DFT results

crystal & space group & case & expt. & method & remark & calculated energy band gap [eV] \\
\hline
Cs3YF6 & Fm-3m & - & - & B1WC & - & 7.63 \\
C$_6$Br$_6$ & #14 & same cell size and shape as C$_6$Cl$_6$ & - & HSE06+D3(BJ) & doubtful: the cell isn't fully relaxed & 3.52 \\
Cr$_2$TaMoC$_4$ & #25 & Pmm2 ordering, 22% unlike pairs & - & TM & - & 0.00 \\
C$_5$H$_3$At$_2$N & #42 & same cell size and shape as C$_5$H$_3$I$_2$N & - & HSE06+D3(BJ) & - & 3.28 \\
wurtzite-stannite Cu2CdGeS4 & Pmn21 & +0.8% uniaxial strain along [001] & unstrained Cu2CdGeS4 (orthorhombic wurtzite-like, Pmn21): band gap = 2.05 eV (quoted from earlier experiment) & HSE06 hybrid DFT & - & 1.77 \\
ZrRuCoGa & F-43m & - & - & OFR2 & - & 0.00 \\
HgInSb & #12 & same cell size and shape as HgBiSb & - & HSE06 hybrid DFT & - & 0.00 \\
Rh3PtCu4 & P2/m & at 8 GPa & - & GGA-PBEsol & - & 0.00 \\
TlNaBi$_2$Ti$_4$O$_{12}$ & #38 & - & - & HSE06 hybrid DFT & - & 3.17 \\
LiSeAsO & Cm & - & - & HSE06 hybrid DFT & - & 1.34 \\
Mg$_2$SeS & #26 & - & - & r2SCAN meta-GGA & - & 3.69 \\
Mn$_3$Fe$_2$Ni$_2$ & #44 & at p = 5 GPa & - & HSE06 hybrid DFT & - & 0.00 \\
Bi2O2Se & I4/mmm & -0.8% uniaxial strain along [100] & - & revPBE0 & - & 1.84 \\
V$_5$Cr$_3$ & #123 & ε = +2% along [110], all other strain components zero & - & GGA-PBEsol & - & 0.00 \\
Ti$_8$Cr & #139 & - & - & vdW-DF-C09 & - & 0.00 \\
PoSe3 & Im-3m & - & - & GGA-PBEsol & - & 0.00 \\
In$_3$Al$_3$P$_5$Sb & #156 & -3% (10-10) biaxial strain & - & HSE06 hybrid DFT & - & 0.00 \\
OsS2Cl12 & C2/m & on the lattice of OsS2Br12 & - & HISS & - & 1.96 \\
Cr$_3$C$_2$ (chrome carbide) & #62 & - & band gap = 0 eV (metallic, no gap) & OFR2 & - & 0.00 \\
Dy3Li3Si2Ge & P-62m & on the lattice of Dy3Ag3Si2Ge & - & HSE06 hybrid DFT & - & 0.00 \\
Sc$_2$SSe$_2$ & #12 & - & - & AM05 & - & 0.52 \\
Nb$_4$Mo$_2$Co$_7$ & #160 & +3.6% (0001) biaxial strain & - & r2SCAN meta-GGA & - & 0.00 \\
CaMgO$_4$ & #148 & P-1 ordering, 50% unlike pairs & - & HSE06 hybrid DFT & - & 5.55 \\
Fe4MnPdPt4Ni2 & P4mm & - & - & HSE12s & - & 0.00 \\